At the r2SCAN+rVV10 level, Ba3Au4Sb2 (space group #12) shows a volume of 29.7 Å³ per atom. At the r2SCAN+U level, MnOsSb2O6 (space group #14) shows a volume of 12.5 Å³ per atom. According to r2SCAN, Pt8As (space group #139) has a volume of 15.4 Å³ per atom. At the r2SCAN level, NaInF4 (space group #144) shows a volume of 13.0 Å³ per atom. At the r2SCAN+rVV10 level, Bi (space group Pnma) shows a volume of 34.7 Å³ per atom. When Bi (R-3m) is measured, the volume is 34.99 Å³/atom (4 K, diffraction). At the r2SCAN+rVV10 level, K2YGaI6 (space group #146) shows a volume of 43.0 Å³ per atom. At the r2SCAN level, HfTiMoNi (space group #99) shows a volume of 15.8 Å³ per atom. At the r2SCAN level, Ba4PdZn3 (space group #25) shows a volume of 34.6 Å³ per atom. According to r2SCAN, WMnIr6 (space group #187) has a volume of 14.2 Å³ per atom. According to r2SCAN, TiVW (space group #129) has a volume of 15.4 Å³ per atom. According to r2SCAN, Ti5MoMn6 (space group Immm) has a volume of 13.3 Å³ per atom. According to r2SCAN, SrRuIrGa2 (space group #119) has a volume of 19.2 Å³ per atom. According to r2SCAN, Ti8Al4C3O (space group P-3m1) has a volume of 13.6 Å³ per atom. At the r2SCAN+U level, LiEuVF6 (space group #15) shows a volume of 13.3 Å³ per atom. At the r2SCAN+rVV10 level, LaSeF (space group P63/mmc) shows a volume of 25.1 Å³ per atom. According to r2SCAN, Y2PdCuGa4 (space group #38) has a volume of 17.9 Å³ per atom. At the r2SCAN level, V2IrB2 (space group #58) shows a volume of 10.1 Å³ per atom. According to r2SCAN+rVV10, Cs2HgPdCl6 (space group #139) has a volume of 28.9 Å³ per atom. In the lab, it shows a volume of 30.03 Å³/atom (diffraction). According to r2SCAN, Au5Al (space group #12) has a volume of 17.1 Å³ per atom. According to r2SCAN+U, Mn3Fe(PO4)4 (space group Cm) has a volume of 11.5 Å³ per atom. At the r2SCAN level, Cu7AlSe8 (space group #5) shows a volume of 20.5 Å³ per atom. At the r2SCAN+rVV10 level, Ca4BiSbO (space group #107) shows a volume of 25.7 Å³ per atom. According to r2SCAN+rVV10, NaSrIrCl6 (space group #163) has a volume of 25.3 Å³ per atom. At the r2SCAN+rVV10 level, Ag3OsF8 (space group #3) shows a volume of 14.7 Å³ per atom. According to r2SCAN, NbAuGa (space group P21/m) has a volume of 16.9 Å³ per atom. At the r2SCAN level, CaPdGa (space group #62) shows a volume of 20.1 Å³ per atom. At the r2SCAN+rVV10 level, copper(I) selenide (space group #12) shows a volume of 16.2 Å³ per atom. Measurements on Cu2Se (F-43m) find a volume of 16.60 Å³/atom (diffraction). According to r2SCAN+rVV10, CsPbAsS4 (space group P21) has a volume of 28.9 Å³ per atom. At the r2SCAN+rVV10 level, RbTl2ZrI8 (space group #2) shows a volume of 40.0 Å³ per atom. At the r2SCAN level, Ca5Rh2Ag (space group I4/mcm) shows a volume of 26.4 Å³ per atom. According to r2SCAN+U, Sr2CeUO6 (space group P21/c) has a volume of 16.2 Å³ per atom. At the r2SCAN+rVV10 level, Tl2TiBrCl5 (space group #107) shows a volume of 26.2 Å³ per atom.